Simulation summary

When ScW2Al4 (space group I4/mmm, tetragonal) is calculated with PBEsol, the cell volume per atom is 16.3 Å³ per atom.
When MgCdSSe (space group Pmc2_1, orthorhombic) is calculated with PET-MAD-S 1.6 (machine-learned potential), the cell volume per atom is 25.7 Å³ per atom.
When AlBP2 (space group P-4m2) (at 8 GPa) is calculated with PET-MAD-S 1.6 (machine-learned potential), the cell volume per atom is 14.8 Å³ per atom.
When Hf4CuC2S (space group P-6m2, hexagonal) is calculated with HSE06, the cell volume per atom is 15.3 Å³ per atom.
We ran PBEsol on WC-type ZrTe and found that its cell volume per atom is 23.3 Å³ per atom. Measurements on ZrTe (P-6m2) find a volume of 23.68 Å³/atom (diffraction).
We ran r2SCAN on LaO2 (space group Amm2, orthorhombic) and found that its cell volume per atom is 15.4 Å³ per atom.
When CdMgO2 (space group P6_3/mmc, hexagonal) is calculated with MACE-MPA-0 (machine-learned potential), the cell volume per atom is 16.2 Å³ per atom.
We ran PET-OMat-S (machine-learned potential) on Zr2TiIr2In3 (space group Amm2, orthorhombic) and found that its cell volume per atom is 19.6 Å³ per atom.
We ran LDA on NiAs-type MgSe and found that its cell volume per atom is 19.7 Å³ per atom.
When W2ReS5Te (space group Cm) is calculated with rVV10, the cell volume per atom is 20.0 Å³ per atom.
We ran PBEsol on chalcopyrite CuAlTe2 and found that its cell volume per atom is 26.9 Å³ per atom.
We ran MACE-MPA-0 (machine-learned potential) on CaCoS2O8 (space group C2/m, monoclinic) and found that its cell volume per atom is 13.0 Å³ per atom.
We ran HISS on MgHg4Te5 (space group I-4m2, tetragonal) and found that its cell volume per atom is 34.4 Å³ per atom.
We ran r2SCAN on Ag2MnPbS4 (space group I-42m, tetragonal) and found that its cell volume per atom is 24.1 Å³ per atom.
When YCuP (space group P-6m2, hexagonal) is calculated with HSE06, the cell volume per atom is 17.6 Å³ per atom.
We ran PBEsol on RuPdNi2Si8 (space group P4/mmm) and found that its cell volume per atom is 14.1 Å³ per atom.
When HfGaSe (space group P4/nmm, tetragonal) is calculated with r2SCAN, the cell volume per atom is 18.9 Å³ per atom.
When AgCuGa2O4 (space group P-6m2, hexagonal) is calculated with MACE-MPA-0 (machine-learned potential), the cell volume per atom is 12.0 Å³ per atom.
We ran r2SCAN on PdAuIn2 (space group Immm, orthorhombic) and found that its cell volume per atom is 18.7 Å³ per atom.
When HfZr4 (space group Immm, orthorhombic) (-1% equibiaxial strain in (010)) is calculated with PBEsol, the cell volume per atom is 21.7 Å³ per atom.
We ran LDA on FeO4 (space group I-42m, tetragonal) (under 6 GPa) and found that its cell volume per atom is 10.1 Å³ per atom.
We ran mBEEF on YCo4Ga (space group F-43m, cubic) and found that its cell volume per atom is 13.8 Å³ per atom.
We ran BEEF-vdW on NiSi2 (space group Fm-3m) (+3% uniaxial strain along [110]) and found that its cell volume per atom is 13.6 Å³ per atom. In the lab, unstrained NiSi2 (Fm-3m) shows a volume of 13.17 Å³/atom (diffraction).
When CuAlSTe (space group Cc, monoclinic) (+1% equibiaxial strain in (001)) is calculated with r2SCAN, the cell volume per atom is 22.6 Å³ per atom.